{"formula": "monoclinic BiSb₃S₂Te₄", "sg": "Cm, No. 8", "xc": "HSE06", "calculated widest gap near the Fermi level [eV]": 0.697, "calculated gap between filled and empty levels [eV]": 0.697}
{"formula": "monoclinic SnGeSi(100)", "sg": "C2/m, No. 12", "case": "6.2 Å film, hydrogen-capped", "xc": "HSEsol", "electron affinity [eV]": 3.42}
{"formula": "cubic V₁₂FeCoNi₂", "sg": "Fm3̄, No. 202", "xc": "PET-OMat-S (machine-learned potential)", "transverse speed of sound in a polycrystal [km/s]": 3.608, "elastic Debye temperature [K]": 515.0}
{"formula": "trigonal Sn₂GeSi", "sg": "P3m1, No. 156", "case": "antimony at the silicon position (SbSi) (next to 4 Sn), 1 in 8", "xc": "r2SCAN", "density of states within about 0.4 eV of the Fermi level [states/eV per atom]": 0.179}
{"formula": "orthorhombic Sr₃As₄", "sg": "Fdd2, No. 43", "observed": "a = 14.84, b = 17.89, c = 5.97 Å (diffraction, on the paper's own axes)", "xc": "PBEsol", "lattice constant a [Å]": 14.72, "lattice constant b [Å]": 17.77, "lattice constant c [Å]": 5.933, "density [g/cm³]": 4.817, "mean distance to the nearest neighbour [Å]": 2.763, "shortest distance between two atoms [Å]": 2.479}
{"formula": "Mn₃Ir", "case": "film, in (0001) orientation,, about 8 Å thick, with Mg for the outermost Mn", "xc": "PBEsol", "calculated band gap [eV]": 0.00}
{"formula": "pyrite-type CoSe₂", "case": "chlorine at the selenium position (ClSe), 12.5% Cl", "xc": "PBE", "density of states within about 0.4 eV of the Fermi level [states/eV per atom]": 0.625, "spin polarisation near the Fermi level [%]": 7.91, "net spin moment of the cell [μB]": 2.825, "largest spin moment on one atom [μB]": 0.701}
{"formula": "body-centered cubic Au(110)", "case": "11.5 Å film", "observed": "bulk Au (Fm-3m): band gap = 0 eV (a metal, no gap)", "xc": "PW91+SOC", "calculated band gap [eV]": 0.00}